Computed values

Crystal; Symmetry; experimental value; Functional; Long-wavelength birefringence in the independent-particle approximation; Independent-particle refractive index in the long-wavelength limit
orthorhombic ScOBr; Pmmn; -; r2SCAN+rVV10 with independent particles and HSE06's gap, at long wavelengths; 0.164; 1.94
rhombohedral sodium tantalum molybdenum oxide NaTaMoO6; R3; -; r2SCAN with independent particles and G0W0's gap, at long wavelengths; 0.114; 2.21
orthorhombic rubidium sodium gallium antimonide Rb2NaGaSb2; Ibam; -; r2SCAN+rVV10 with independent particles and G0W0's gap, at long wavelengths; 0.228; 2.71
SnWO4; P21/c; -; r2SCAN+rVV10 with independent particles and HSE06's gap, at long wavelengths; 0.062; 2.19
NaReP2; P63/mmc; -; r2SCAN+rVV10 with independent particles and G0W0's gap, at long wavelengths; 0.829; 3.63
tetragonal cesium fluoride CsF3; I4/mcm; -; r2SCAN with independent particles and HSE06's gap, at long wavelengths; 0.433; 1.70
BaHgTeSe; Cmc21; -; r2SCAN with independent particles and vdW-DF-cx's gap, at long wavelengths; 0.297; 3.15
GaAlSiO4; Pna21; -; r2SCAN with independent particles and HSE06's gap, at long wavelengths; 0.091; 1.80
cubic spinel Ge3N4; -; refractive index 2.4 (Brillouin scattering combined with laser ultrasonics); r2SCAN with independent particles and HSE06's gap, at long wavelengths; 0.000; 2.40
tetragonal barium sulfide BaS2; I4/mcm; -; r2SCAN+rVV10 with independent particles and HSE06's gap, at long wavelengths; 0.174; 2.23
MgCdSn2P4; P2221; -; r2SCAN with independent particles and r2SCAN's gap, at long wavelengths; 0.029; 3.11
Ge6SiAs4; Cm; -; r2SCAN+rVV10 with independent particles and HSE06's gap, at long wavelengths; 0.099; 3.78
orthorhombic GeTe; Pnma; GeTe (R3m): refractive index 6 (polycrystal, 298 K, zero-frequency limit, electronic part only); r2SCAN+rVV10 with independent particles and G0W0's gap, at long wavelengths; 0.708; 4.08
trigonal NaBa2NH2; P-3m1; -; r2SCAN+rVV10 with independent particles and r2SCAN+rVV10's gap, at long wavelengths; 0.030; 2.33
hexagonal potassium cadmium oxide K6CdO4; P6_3mc; -; r2SCAN with independent particles and HSE06's gap, at long wavelengths; 0.004; 1.76
CdGeS3; I-42d; -; r2SCAN with independent particles and HSE06's gap, at long wavelengths; 0.072; 2.30